Computed values

Ba₂SrIn₂As₂P₂ (Cm, No. 8) / MACE-MPA-0+D3(BJ) (machine-learned potential) / shear sound speed (polycrystalline): 2.050 km/s / Debye temperature from elastic wave velocities: 222.4 K
La₂Pd₃AgGe₄ (P4̄m2, No. 115) / r2SCAN meta-GGA / cell length a: 4.396 angstrom / cell length c: 10.27 angstrom
BaTi₄S₈ (R3̄m, No. 166), neutral O at an interstitial site, vs. pure elements, 26 atoms/cell / r2SCAN meta-GGA / formation energy E_f: -0.72 eV
Y₄Ga₃Al (Pmm2, No. 25), neutral Xe at an interstitial site, 32-atom supercell / r2SCAN-L / D(E) averaged from about 0.4 eV below to about 0.4 eV above EF: 0.686 states/eV per atom
chromium antimony triselenide (Pnma, No. 62) / HSE06 hybrid DFT / calculated largest energy gap near the Fermi level: 1.287 eV / calculated energy gap between occupied and unoccupied states: 1.287 eV / max. atomic spin moment ms: 3.156 μ_B; vs experiment: band gap 0.7 eV (polycrystal, resistivity against temperature)
BiSbTe₂O₇ (C2, No. 5) / HSE06 hybrid DFT (remark: doubtful: the cell and its end members may not have kept one structure) / ΔE_mix vs. C2/m Bi₂Te₂O₇ and C2/m Sb₂Te₂O₇: -5.387 meV/atom
SrRuOsO₆ (P312, No. 149) / SevenNet-l3i5 (machine-learned potential) / heat of formation: -1.48 eV per atom
TiTaAlN (P-6m2), (11-20) surface, 4.5 Å film / DFT (PBEsol) / calculated electronic band gap: 0.00 eV